First-principles data

Calculations on AlGeLa in P6/mmm with DFT (PBEsol) yield a heat of formation of -0.61 eV per atom.
Calculations on HfTaSi in Ima2 with hybrid DFT (HSE06) yield a heat of formation of -0.72 eV per atom.
With DFT (r2SCAN), we obtain for MoPt in P-6m2 a bulk resistivity at room temperature of 11.6 μΩ cm.
With r2SCAN+D4, we obtain for hexagonal InGaO3 in P63/mmc (+1.5% shear strain between [0001] and [11-20]) a lowest Γ-point phonon frequency excluding acoustic modes (imaginary reported as negative) of 87.13 cm^-1, a direction-averaged optical dielectric constant of 4.072 and a direction-averaged n(0) of 2.018.
Calculations on h-MgO with DFT (PBEsol) yield a theoretical E_g of 3.29 eV. Measurements on MgO (Fm-3m) find a band gap of 7.7 eV (approximate).
With r2SCAN+SOC, we obtain for B2 MnNi in Pm-3m a magnetic moment per atom of 2.41 Bohr magnetons per atom.
With WC, we obtain for BCu2GaSe4 in I-4 an average volume per atom of 19.1 A^3/atom.
With hybrid DFT (HSE06), we obtain for ordered Ge0.25Si0.75 in I-42d (-1.5% strain applied along the [100] axis) a cell parameter along the c axis of 11.03 Å, a mass per unit volume of 3.164 g/cm³, an average distance from each atom to its closest neighbor of 2.363 Å, a shortest Ge–X distance (X in the first shell) of 2.397 Å, a d_max from Ge to its first coordination shell of 2.397 Å and a ⟨ε_⊥⟩ of 0.413 %.
With r2SCAN+SOC, we obtain for Co2In2Sr in I4/mmm (in the SrIr2In2 lattice) a near-Fermi-level density of states (DOS, window half-width ≈ 0.2 eV) of 0.866 states/eV per atom, a maximum atom-resolved spin moment of 1.807 Bohr magnetons and a largest orbital moment magnitude on any atom of 0.117 Bohr magnetons.
With PET-OMAD-S+D3(BJ) (machine-learned potential), we obtain for C2SiTi in P6_3mc an elastic modulus C44 of 49.69 GPa, a ν (Hill average) of 0.322, a speed of sound (longitudinal, polycrystalline) of 8.886 km s⁻¹, a polycrystalline transverse sound velocity of 4.549 km s⁻¹ and a θ_D^el of 674.4 K.
Calculations on Mg2PbSb4Si in I-4 ((001) biaxial strain, ε_∥ = +1.6%, ε_⊥ = 0) with HSE12 yield a theoretical E_g of 0.85 eV.
With HISS+SOC, we obtain for Ag2Cl4Zn in I-42m an average electron effective mass of 0.41 m₀.
With WC, we obtain for Mo8Ta in I4/mmm a near-Fermi-level density of states (DOS, window half-width ≈ 0.2 eV) of 0.531 states/eV per atom.
Calculations on Co2Zn2Ge in P-3m1 with DFT (r2SCAN) yield a mass per unit volume of 8.042 g/cm³, an average distance from each atom to its closest neighbor of 2.397 Å, a cell parameter a of 3.936 Å, a cell parameter along the c axis of 4.944 Å and an average distance from the Zn site to its 11 nearest neighbors of 2.665 Å.
With DFT (r2SCAN), we obtain for ordered In0.25Ga0.5Al0.25Sb in P-42m (remark: without LO-TO splitting) a top zone-centre optical mode of 310 cm^-1.
With GAM, we obtain for Y2Zr2PbSb in Imma a heat of formation of -0.36 eV per atom.
With DFT (PBEsol), we obtain for GaN7Sc6 in Immm a G_Hill of 149.7 GPa, a Young's modulus (Voigt–Reuss–Hill average) of 363.8 GPa, a ν (Hill average) of 0.215, a speed of sound (longitudinal, polycrystalline) of 9.319 km s⁻¹ and a polycrystalline transverse sound velocity of 5.614 km s⁻¹.
Calculations on MoS2 in R-3m with r2SCAN+rVV10 yield an average volume per atom of 17.9 A^3/atom. Experimentally, MoS2 (R3m) has a volume of 17.73 Å³/atom (diffraction).
Calculations on Hf2Na2O5 in C2/m with DFT (PBEsol) yield a heat of formation of -2.77 eV per atom.
Calculations on F2OS in P1 with rVV10 yield a theoretical smallest direct gap of 5.098 eV.
Calculations on NbNi2 in Immm with LAK (remark: doubtful: it includes the strain energy of another functional's geometry) yield a heat of formation of -0.11 eV per atom.
With DFT (r2SCAN), we obtain for As2Ba2O8Sr in R-3m a direction-averaged hole mass m_h (harmonic mean) of 2.692 m₀.
Calculations on brownmillerite In2O5Sr2 in Ima2 (-1% strain applied along the [001] axis) with DFT (PBEsol) yield a total energy per atom referenced to zero strain of 0.616 meV per atom and a tension-positive uniaxial stress of -1.267 GPa.
With DFT (r2SCAN), we obtain for Mo2N6W in C222 (remark: doubtful) a direction-averaged hole mass m_h (harmonic mean) of 0.772 m₀.